Compound	Symmetry	Theory	R2SCAN gap with the coupling [eV]	measured
MoS2	No. 187	r2SCAN + SOC	1.34	-
KIn5Br6	No. 12	r2SCAN + SOC	1.78	-
C8H11FN6O7	Cc	r2SCAN + SOC	2.59	-
C22H20N6NiS4	No. 2	r2SCAN + SOC	1.17	-
NaAgCdF4	No. 74	r2SCAN + SOC	1.95	-
CdUO4	No. 166	r2SCAN + SOC	2.07	-
SrSiN2	No. 14	r2SCAN + SOC	3.40	optical gap 4.2 eV (roughly, at an unstated temperature)
Ba3Sb2Se7	No. 15	r2SCAN + SOC	1.44	-
Ba3SrSn4O12	Pmmm	r2SCAN + SOC	1.71	-
ordered Rb0.5K1.5O	No. 115	r2SCAN + SOC	2.03	-
ordered Cs1.5Rb0.5AuH3	No. 164	r2SCAN + SOC	2.22	-
PdB2O4	I-42d	r2SCAN + SOC	1.20	-
C9H18N4O2	P-1	r2SCAN + SOC	4.40	-
C10H12MoO2S4	P-1	r2SCAN + SOC	1.31	-
RbAgScBr5	C2/c	r2SCAN + SOC	2.48	-
Y2AgAuSe4	No. 187	r2SCAN + SOC	1.57	-
TaPNCl7	P21/c	r2SCAN + SOC	3.46	-
Tl3Ba2PaO6	C2/m	r2SCAN + SOC	2.11	-
AlSiCN	P3m1	r2SCAN + SOC	3.88	-
Mg2CdSnCl8	P2/m	r2SCAN + SOC	3.15	-
NaPdIO6	No. 149	r2SCAN + SOC	2.01	-
TlAg2PO4	No. 23	r2SCAN + SOC	1.72	-
KLi4TlBi2	No. 123	r2SCAN + SOC	0.00	-
SrAg2SiSeS3	No. 1	r2SCAN + SOC	1.00	-